{"formula": "CoSb3 skutterudite", "xc": "revPBE", "elastic constant C33 [GPa]": 173, "elastic constant C44 [GPa]": 48.3, "elastic constant C66 [GPa]": 48.3}
{"formula": "cubic Si3U", "sg": "Pm-3m", "xc": "r²SCAN, corrected for spin-orbit coupling", "formation energy per atom [eV per atom]": -0.34, "lab value": "formation enthalpy -31.2 kcal/mol (298 K)"}
{"formula": "wolframite InO4Ta", "xc": "revPBE+D3", "lattice constant a [angstrom]": 4.859, "cell length b [angstrom]": 5.843, "c [angstrom]": 5.195, "interaxial angle β [°]": 91.33, "lab value": "a = 4.829, b = 5.779, c = 5.159 Å (powder XRD, on the paper's own axes)"}
{"formula": "hexagonal Pd2Si", "xc": "HSE06+D3", "total magnetic moment per atom [Bohr magnetons per atom]": 0.00}
{"formula": "scheelite-type BaO4W", "xc": "MS2", "formation energy per atom [eV per atom]": -2.69, "lab value": "formation enthalpy -407 kcal/mol (298 K)"}
{"formula": "tetragonal AlRe2", "sg": "I4/mmm", "xc": "optB86b-vdW", "mean atomic volume [Å³/atom]": 14.3}
{"formula": "Pb5S2I6", "sg": "C2/m", "xc": "BEEF-vdW", "computed VBM–CBM gap [eV]": 1.95, "lab value": "optical gap 2.0 eV (single crystal, 298 K, approximate value, reflectance)"}
{"formula": "inverse spinel Fe2O4Ti", "sg": "Imma", "xc": "r²SCAN0", "mean atomic volume [Å³/atom]": 10.9, "lab value": "Fe2O4Ti (Fd-3m): volume 11.14 Å³/atom (diffraction)"}
{"formula": "monticellite (CaMgSiO4)", "sg": "Pnma", "xc": "rev-vdW-DF2", "elastic constant C33 [GPa]": 221, "elastic constant C44 [GPa]": 60.7, "elastic constant C66 [GPa]": 49.6}
{"formula": "L12 Rh3Th", "xc": "B3LYP", "lattice constant a [angstrom]": 4.162, "lab value": "a = 4.139 Å (diffraction)"}
{"formula": "double perovskite NbO6Sr2Y", "xc": "r²SCAN0", "computed VBM–CBM gap [eV]": 6.07, "lab value": "band gap 3.9 eV (powder, diffuse reflectance)"}
{"formula": "triclinic F4OW", "sg": "P-1", "xc": "HSEsol", "remark": "it relaxed far from the starting structure", "lattice constant a [angstrom]": 5.763, "cell length b [angstrom]": 8.998, "c [angstrom]": 9.130, "lattice angle α [°]": 110.09, "interaxial angle β [°]": 91.83, "interaxial angle gamma [°]": 90.97}
{"formula": "A15 Cr3Ir", "xc": "BLYP", "mean atomic volume [Å³/atom]": 13.3, "lab value": "volume 12.85 Å³/atom (diffraction)"}
{"formula": "orthorhombic Au3Tm", "sg": "Pmmn", "xc": "PBE+D3", "formation energy per atom [eV per atom]": -0.74}
{"formula": "tetragonal AgLaSb2", "sg": "P4/nmm", "xc": "MS2", "formation energy per atom [eV per atom]": -0.80}
{"formula": "CsCl-type BrTl", "xc": "rev-vdW-DF2", "formation energy per atom [eV per atom]": -0.85, "lab value": "formation enthalpy -173.2 kJ/mol (298.15 K)"}